| Formula | Space group | System | Functional | Remark | Electron work function [eV] | measured |
|---|---|---|---|---|---|---|
| niobium(IV) selenide (NbSe₂) | P6₃/mmc | 2D sheet, 4 layers | PBE | - | 5.7 | NbSe2 (P63/mmc): work function 5.9 eV |
| ordered Hf₀.₅Ti₀.₅N(1 1 0) surface | P4/mmm | 8.7 Å film | PBEsol | - | 2.2 | - |
| rhombohedral elemental antimony(112̄0) surface | R3̄m | 4.4 Å film | revPBE+D3(BJ) | doubtful: the k-mesh, or the interpolation on it, may be too coarse | 4.0 | Sb (R-3m): work function 4.7 eV |
| PtAs (platinum arsenide) | P6₃/mmc | (112̄0) surface, 7.8 Å film | r²SCAN+rVV10 | - | 4.5 | - |
| ordered Sn₀.₂₅Si₀.₇₅C(112̄0) surface | P3m1 | 4.8 Å film | PBEsol | - | 5.0 | - |
| CuBiOTe(1 0 0) surface | P4/nmm | 6.0 Å film | PBE+rVV10L | - | 3.6 | - |
| Ti₃SeS₂(0 1 0) surface | Cm | 9.8 Å film | r2SCAN | - | 3.6 | - |
| B20 manganese silicide(0 0 1) surface | - | 8.9 Å film | PBEsol | - | 4.4 | - |
| TiGeSi | C2/c | (001) surface, 4.3 Å film | revPBE | - | 3.5 | - |
| intermetallic TaRu₃(1 1 1) surface | Pm3̄m | 4.5 Å film | PBEsol | - | 4.8 | - |
| Ti₂NO(112̄0) surface | R3̄m | 6.0 Å film | PBE | - | 2.9 | - |
| FeIrAl2 | Fm-3m | (110) surface, 8.3 Å film | vdW-DF-cx | - | 4.7 | - |
| platinum (Pt) | - | slab model of the (001) surface, about 10 Å thick, with Cu for the outermost Pt | PBE | - | 4.3 | - |
| intermetallic Ni₂Cu₅(1 0 0) surface | C2/m | 4.1 Å film | vdW-DF-C09 | - | 4.5 | - |
| RuRhAl2 | P4/mmm | (110) surface, 6.3 Å film | PBE | - | 4.8 | - |
| CrNbC2 | P-6m2 | (11-20) surface, 4.4 Å film | PBE | doubtful | 4.0 | - |
| ZrNbCN(112̄0) surface | P3m1 | 6.2 Å film | PBE | - | 2.9 | - |
| Nb₂WCrN₂ (niobium tungsten chromium nitride) | P4mm | (1 1 0) surface, 8.7 Å film | r2SCAN | doubtful | 3.8 | - |
| TiGeSb | P4/nmm | (100) surface, 9.2 Å film | PBE | - | 4.2 | - |
| cubic strontium disilicide(0 0 1) surface | - | 8.2 Å film | PBE | - | 3.6 | - |
| palladium (Pd) | - | slab model of the (001) surface, about 10 Å thick, with Au for the outermost Pd | PBEsol | - | 5.4 | - |
| BaSn | Cmcm | (001) surface, 14.2 Å film | AM05 | - | 2.9 | - |
| manganese bismuthide (MnBi) | - | slab model of the (101̄0) surface, about 11 Å thick, with As for the outermost Bi | PBE | - | 4.5 | - |
| intermetallic PdNi₃ | - | slab model of the (110) surface, about 8 Å thick ({111} on the underlying cubic axes), with In for the outermost Pd | r2SCAN | doubtful | 4.7 | - |